Formula & Space group & Case & Theory & Remark & Result & experimental value \\
\hline
VNbN2 & P4/mmm & - & DFT-PBE & - & formation enthalpy -0.9 eV atom⁻¹ & - \\
In4PSb3 & P3m1 & - & DFT (LDA) & - & N(E) within ~0.2 eV of E$_F$ 0.060 states/eV per atom & - \\
Nb$_2$CSi & Pmmn & under 12 GPa pressure & DFT (r2SCAN) & - & calculated E$_g$ 0.0 eV & - \\
L12 MgAg$_3$ & - & (001)-plane biaxial strain: +1.5% & optB88-vdW & doubtful & strain energy 2.330 meV per atom & - \\
InGaPAs & R3m & (0001)-plane biaxial strain: +1.5% & DFT-PBE & - & volume 26 A^3/atom & - \\
TaCo3 & R-3m & - & DFT-PBEsol & - & lattice constant a 5.090 Å; c-axis length 18.50 Å; calculated density 12.88 g/cm^3; mean nearest-neighbour distance 2.457 Å; shortest Ta–neighbor distance in the first coordination shell 2.538 Å; maximum first-shell bond length around tantalum 2.582 Å & a = 5.186, c = 18.87 Å (diffraction); TaCo3 (α, Cu3Au type, Pm-3m): density 12.25 g/cm³ (X-ray density, metastable phase, X-ray diffraction) \\
Co$_3$Ru$_2$Si$_{10}$ & I4/mmm & - & PET-OMat-S (machine-learned potential) & - & compression modulus 157 GPa & - \\
ErNiGe$_3$ & Cmmm & - & DFT-PBE & - & lattice constant a 4.080 Å; lattice constant b 21.66 Å; c-axis length 4.076 Å & - \\
ZrZn$_3$ & I4/mmm & fixed ZrAl$_3$ cell & DFT (r2SCAN) & - & N(E) within ~0.2 eV of E$_F$ 0.684 states/eV per atom & - \\
Ni$_5$Au$_3$ & I4/mmm & (110)-plane biaxial strain: -1% & DFT-PBE & - & volume 13 A^3/atom & - \\
1T-PtTe$_2$ & - & (10-10)-plane biaxial strain: -2% & rev-vdW-DF2 & doubtful & average electron speed at the Fermi level 5.204 10⁵ m/s & - \\
CaCdGe & P-62m & - & DFT-PBEsol & doubtful & N(E) within ~0.2 eV of E$_F$ 0.108 states/eV per atom & - \\
ordered W$_{0.5}$Mo$_{0.5}$S$_2$ & P-6m2 & (0001)-plane biaxial strain: +1.5% & GW (G0W0@PBE) & - & calculated E$_g$ 1.2 eV & unstrained W0.5Mo0.5S2 (alloy, P63/mmc): band gap 1.4 eV (photoluminescence at ambient conditions) \\
AuBiSe2 & R-3m & - & DFT-PBEsol & - & volume 23 A^3/atom & - \\
Na$_2$TaNbO$_6$ & R3 & - & SevenNet-0 (machine-learned potential) & without LO-TO splitting & maximum zone-center phonon frequency (no LO-TO splitting) 899 cm^-1 & - \\
In$_3$P$_2$As & P3m1 & - & DFT-PBE & - & volume 27 A^3/atom & - \\